Computed values

Within WC, C38-type manganese aluminum germanide (-1% strain applied along the [001] axis) is found to have a mean density of states in a window of roughly ±0.2 eV centred on EF of 0.494 states/eV per atom, a DOS spin polarization near EF of -12.61 % and a highest spin moment of any atom of 2.007 μB. Experiment gives unstrained MnAlGe (P4/nmm) an ordered moment of 1.4 μB (powder, for Mn, neutron diffraction). Within LDA, Au2AgCuIn2 (C2) is found to have a mean density of states in a window of roughly ±0.2 eV centred on EF of 0.255 states/eV per atom. Pd₃Rh (Pm3̄m, No. 221) (lattice parameters set to Pd₃Ag values) was studied in r2SCAN+D3(BJ)-ATM, where its mean density of states in a window of roughly ±0.2 eV centred on EF equals 1.868 states/eV per atom, its directionally averaged bare plasma frequency equals 7.110 eV and its direction-averaged ρλ equals 4.492 10⁻¹⁶ Ω m². Within LDA, FeRhNi₄ (Amm2, No. 38) is found to have a mean density of states in a window of roughly ±0.2 eV centred on EF of 1.125 states/eV per atom, a DOS spin polarization near EF of -36.64 % and a highest spin moment of any atom of 2.691 μB. Within r²SCAN, InAl3N2As2 (P3m1) is found to have a mean density of states in a window of roughly ±0.2 eV centred on EF of 0.054 states/eV per atom. Within PBEsol, SrIrRhO6 (P312) is found to have a mean density of states in a window of roughly ±0.2 eV centred on EF of 0.773 states/eV per atom, a DOS spin polarization near EF of 22.76 %, a modulus of rigidity (Hill average) of 37.02 GPa, a modulus of elasticity (Hill average) of 98.41 GPa, an elastic stiffness coefficient c11 of 210.6 GPa and an elastic stiffness coefficient c12 of 129.3 GPa. Au2B (P63/mmc) was studied in HSE06, where its mean density of states in a window of roughly ±0.2 eV centred on EF equals 0.235 states/eV per atom. TaWCo4 (Cmmm) was studied in AM05, where its mean density of states in a window of roughly ±0.2 eV centred on EF equals 1.609 states/eV per atom, its DOS spin polarization near EF equals -60.82 % and its highest spin moment of any atom equals 0.640 μB. δ′-NbN (P63/mmc) (at 2.5 GPa) was studied in LDA, where its mean density of states in a window of roughly ±0.2 eV centred on EF equals 0.199 states/eV per atom and its avg. Fermi velocity vF equals 4.918 10⁵ m/s. TaV₃CN (Cm, No. 8) was studied in HSE06 (remark: doubtful: the cells may differ in a second way, such as a distortion that only some of them made, so their differences needn't come from the stated change), where its mean density of states in a window of roughly ±0.2 eV centred on EF equals 0.449 states/eV per atom. Within PBEsol, HfPdCuIn (F4̄3m, No. 216) (biaxially strained by +1.5% in the (110) plane) is found to have a mean density of states in a window of roughly ±0.2 eV centred on EF of 0.396 states/eV per atom, an avg. Fermi velocity vF of 5.068 10⁵ m/s, a strain energy per atom of 5.037 meV/atom and an average of the two in-plane principal stresses (tension taken as positive) of 3.257 GPa. TaIr₂B₄ (Immm, No. 71) was studied in LAK, where its mean density of states in a window of roughly ±0.2 eV centred on EF equals 0.171 states/eV per atom.